{"compound": "Cs2HBr", "space_group": "P4/mmm", "method": "r²SCAN+rVV10", "theoretical Eg [eV]": 3.6}
{"compound": "tetragonal silver indium disulfide", "method": "HSE06", "magnetic moment per atom [Bohr magnetons per atom]": 0.0}
{"compound": "Ni2VSb3", "space_group": "Cmcm", "system": "double counting: fixed, kelvin: 600", "method": "PBEsol+DMFT at 600 K with a fixed double counting, paramagnetic", "gap in the paramagnetic DMFT spectral function [eV]": 0.0, "ratio of the DMFT effective mass to the band mass": 1.8, "DMFT electronic specific heat coefficient per formula unit [mJ/(mol K²)]": 15.3, "largest long-lived local moment of the paramagnet along a single axis from dynamical mean-field theory [μ_B]": 1.1, "largest equal-time local moment ⟨m_z²⟩^(1/2) from dynamical mean-field theory (DMFT) [μ_B]": 2.21}
{"compound": "Pd2Ca2Ge", "space_group": "Fdd2", "method": "r²SCAN", "theoretical density [g/cm^3]": 5.67, "E_hull (compound itself excluded from the hull) [meV per atom]": -22, "cohesive energy [eV atom⁻¹]": 4.07, "density of states at the Fermi energy [per eV per atom]": 0.23}
{"compound": "BaAu2SiS4", "space_group": "C2221", "method": "HSEsol", "volume [A^3/atom]": 24}
{"compound": "w-BN", "space_group": "P63mc", "method": "HSE06", "theoretical direct band gap [eV]": 9.90, "measured": "BN (hexagonal (layered), P63/mmc): smallest direct gap 6.42 eV (film, 300 K, photocurrent excitation spectroscopy)"}
{"compound": "MnPO4", "space_group": "Cmcm", "method": "r²SCAN", "volume [A^3/atom]": 11}
{"compound": "AuLaO3", "space_group": "C2/c", "method": "HSE06", "magnetic moment per atom [Bohr magnetons per atom]": 0.0}
{"compound": "Sn2NaI5", "space_group": "I4/mcm", "method": "r²SCAN+rVV10", "volume [A^3/atom]": 36}
{"compound": "Fe3LiO5", "space_group": "P2_1", "method": "PBE", "magnetic moment per atom [Bohr magnetons per atom]": 0.0}
{"compound": "BiSnCs2As", "space_group": "C2/m", "method": "r²SCAN", "volume [A^3/atom]": 45}
{"compound": "Sr2Ni3Pt6B6", "space_group": "P6/mmm", "method": "r²SCAN", "magnetic moment per atom [Bohr magnetons per atom]": 0.0}
{"compound": "RhMnKS3", "space_group": "R-3m", "method": "r²SCAN", "magnetic moment per atom [Bohr magnetons per atom]": 0.0}
{"compound": "NdSn3Sb5", "space_group": "P3m1", "method": "PBEsol", "theoretical density [g/cm^3]": 6.87, "density of states at the Fermi energy [per eV per atom]": 0.14}
{"compound": "CrGaO2", "space_group": "R-3m", "method": "r²SCAN+U", "volume [A^3/atom]": 11}
{"compound": "lithium iron(III) diphosphate (LiFeP2O7)", "space_group": "P2_1", "method": "r²SCAN+U", "theoretical density [g/cm^3]": 3.05, "E_hull (compound itself excluded from the hull) [meV per atom]": -26}